## Ru4Ge3C (R3, No. 146), +1% uniaxial strain along [0001]
PBE results
remark: doubtful: the gap is so narrow that the bands may be crossed or inverted
computed direct gap Eg,dir: 0.148 eV

## ScWPt2 intermetallic (Amm2, No. 38)
MACE-MPA-0 (machine-learned potential) results
remark: without LO-TO splitting
maximum zone-center phonon frequency (no LO-TO splitting): 200 1/cm

## barium aluminum zirconium oxide BaAl2ZrO6 (P4/mmm, No. 123)
PW91 results
volume per atom: 10.8 Å3/atom

## HfSi2N4 (Cc, No. 9)
PBEsol results
length of lattice vector a: 6.201 angstrom
b: 9.591 angstrom
length of lattice vector c: 5.681 angstrom
volumetric mass density: 6.513 g cm⁻³
average nearest-neighbor distance ⟨dNN⟩: 1.761 angstrom
lattice parameter β (conventional cell): 118.7 °

## TiNbCN (P4/mmm)
WC results
volume per atom: 10.4 Å3/atom

## GeSnO3 (Amm2)
HSE06 results
computed direct gap Eg,dir: 3.855 eV

## wurtzite carborundum, +1.5% shear strain between [1-100] and [0001]
PBEsol results
total (electronic + ionic) dielectric constant: 10.6
experiment: unstrained SiC (phase not stated, 6-layer polytype): static permittivity = 9.7 (given for both 3C and 6H polytypes)

## hafnium tin oxide HfSnO4 (Cmmm, No. 65), +3% biaxial strain in the (001) plane
PBE results
longest O bond length in the first coordination shell: 2.169 angstrom
strain perpendicular to the (001) plane: -1.643 %

## ordered Si0.25Ge0.75 (P-4m2, No. 115), +3.6% biaxial strain in the (001) plane
SevenNet-l3i5 (machine-learned potential) results
remark: without LO-TO splitting
maximum zone-center phonon frequency (no LO-TO splitting): 323 1/cm

## spinel sodium wolframate, -1.5% uniaxial strain along [111]
r2SCAN results
volume per atom: 13.3 Å3/atom
experiment: unstrained Na2WO4 (Fd-3m): volume = 13.59 Å³/atom (298 K, diffraction)

## barium calcium titanium oxide BaCaTi2O6 (Pmm2, No. 25)
rSCAN results
remark: doubtful
harmonic mean of the directional hole effective masses: 1.397 m₀

## Ge5Si (P3m1, No. 156), at 1 GPa
PBE0 results
computed band gap Eg: 1.70 eV